Computed values

Q: What does DFT (r2SCAN) give for CrGaF6 [P-3]?
A: The volume per atom is 12 Å^3/atom.

Q: What does CHGNet 0.3.0 (machine-learned potential) give for MgCoNi3O8 [R-3m]?
A: The volume per atom is 11 Å^3/atom.

Task: estimate the DFT (PBEsol) result for Ir5Ni [Cmmm] (using the Co5Ni cell parameters).
Answer: theoretical band gap 0.0 eV

Task: estimate the PET-MAD-S 1.6 (machine-learned potential) result for InGeTe2 [Imma].
Answer: S-wave velocity of the polycrystalline material 1.968 km/s and θD^el 213.3 K

Task: estimate the DFT (r2SCAN) result for Ga2GeTe4 [I-4m2].
Answer: heat of formation -0.1 eV atom⁻¹

Q: What does HSE06+D3 give for C4H20B4Cl2N2O6 [P-1] (external pressure of 2 GPa)?
A: The theoretical min. direct gap is 5.369 eV.

Q: What does DFT (r2SCAN) give for InSn2TaO6 [Fm-3m]?
A: The heat of formation is -1.9 eV atom⁻¹.

Q: What does hybrid DFT (HSE06) give for Pb2In2S3Po2 [P-3m1] (+1.6% biaxial strain in the (0001) plane)?
A: The theoretical band gap is 0.4 eV.

Q: What does DFT (r2SCAN) give for HgMgSeTe [Pmn21]?
A: The volume per atom is 31 Å^3/atom.

Q: What does SevenNet-l3i5 (machine-learned potential) give for CaBAsO5 [P3121]?
A: The heat of formation is -2.2 eV atom⁻¹.

Q: What does SevenNet-0 (machine-learned potential) give for Pd2Ir3Ni2 [R3m]?
A: The heat of formation is 0.1 eV atom⁻¹.

Q: What does r²SCAN+D3(BJ)-ATM give for C6H9NO4S [P21/c] (external pressure of 2 GPa)?
A: The theoretical band gap is 4.0 eV.

Q: What does DFT (PBEsol) give for Pb2ZrTiO6 [P4/mmm] (remark: doubtful)?
A: The effective mass of electrons is 0.74 m0.

Task: estimate the DD-r²SCANH result for C6H4BBrO2 [C2/c] (-2.25% (001) biaxial strain, out-of-plane dimension fixed).
Answer: theoretical band gap 6.3 eV

Q: What does WC give for Cu4Se3 [I41/amd] (remark: doubtful: it includes the strain energy of another functional's geometry)?
A: The heat of formation is 0.1 eV atom⁻¹.

Q: What does PBEsol+D3 give for InHO [P-1]?
A: The theoretical min. direct gap is 0.687 eV.

Task: estimate the GW (G0W0 from r²SCAN) result for SrBi2O6 [P-31m] (+3% strain applied along the [11-20] axis).
Answer: theoretical min. direct gap 2.910 eV and median optical excitation energy 8.777 eV

Q: What does hybrid DFT (HSE06) give for MnGeO4 [C2/m]?
A: The effective mass of electrons is 0.72 m0.

Task: estimate the TM result for MgAuSb [F-43m] ((001) biaxial strain, ε = +1%).
Answer: density of electronic states g(E) within roughly 0.2 eV on either side of the Fermi level 0.173 states/eV per atom, average electron speed at the Fermi level 6.537 10⁵ m/s, elastic strain energy 0.924 meV per atom and mean in-plane normal stress in the tension-positive convention 0.725 GPa

Task: estimate the MACE-MPA-0 (machine-learned potential) result for Sn3In2Se6 [P-31m].
Answer: volume per atom 28 Å^3/atom

Task: estimate the DFT (PBEsol) result for LiTiPtGa [F-43m].
Answer: volume per atom 14 Å^3/atom

Q: What does MACE-MPA-0+D3(BJ) (machine-learned potential) give for CsNaZnS2 [C2/c] (+1.5% strain applied along the [100] axis)?
A: The elastic strain energy is 0.313 meV per atom and the tension-positive uniaxial stress is 0.263 GPa.

Q: What does DFT (r2SCAN) give for Mg2Ag3Cd3 [P-6m2] (+1.6% strain along the [1-100] axis, no transverse cell relaxation)?
A: The mean nearest-neighbour distance is 2.967 Å, the shortest center-to-vertex distance in the Mg coordination polyhedron is 2.957 Å and the longest Mg bond length in the first coordination shell is 3.064 Å.

Q: What does DFT (r2SCAN) give for GdZnSi [P-6m2]?
A: The density of electronic states g(E) within roughly 0.2 eV on either side of the Fermi level is 0.381 states/eV per atom, the average electron speed at the Fermi level is 5.326 10⁵ m/s, the electron spin polarization in an energy window around EF is -17.30 %, the shear modulus (VRH average) is 69.40 GPa, the polycrystalline Young's modulus (Hill) is 165.4 GPa and the C11 is 209.5 GPa.

Q: What does MACE-MPA-0 (machine-learned potential) give for CoPd5 [C2/m] (remark: without LO-TO splitting)?
A: The ω_max(Γ) is 215 cm⁻¹.

Q: What does r²SCAN+D3(BJ) give for BiSe2 [C2/m] (-1.2% uniaxial strain along [010])?
A: The volume per atom is 28 Å^3/atom.

Task: estimate the HSE12s result for Ga2Al2NAs3 [Cm] (using the Ga2Al2NP3 cell parameters).
Answer: theoretical band gap 0.3 eV

Q: What does MACE-MPA-0 (machine-learned potential) give for NpSb2 [Cmce]?
A: The volume per atom is 27 Å^3/atom.

Task: estimate the DFT (r2SCAN) result for Hf3Fe [Cmcm] ((001) biaxial strain, ε = +3%).
Answer: cell length a 3.315 Å, unit-cell parameter b 11.14 Å, lattice constant c 8.468 Å, volumetric mass density 12.56 g/cm3, mean nearest-neighbour distance 2.589 Å and shortest center-to-vertex distance in the Hf coordination polyhedron 2.565 Å

Task: estimate the DFT (PBEsol) result for Ce4Pt3Au [Pmm2].
Answer: total magnetic moment per atom 0.3 Bohr magnetons per atom

Task: estimate the GLLB-SC result for WSSe [P3m1] ((0001) biaxial strain, ε = +0.75%).
Answer: theoretical min. direct gap 0.859 eV
Measurements on WSSe (alloy, P63/mmc) find an optical gap of 1.77 eV (1 layer, micro-photoluminescence peak).

Task: estimate the DFT (PBEsol) result for Ba2AlGaSn2H2 [P3m1] (+1.5% strain applied along the [0001] axis).
Answer: mh* (harmonic average over directions) 0.253 m0, elastic strain energy 0.556 meV per atom and tension-positive uniaxial stress 0.616 GPa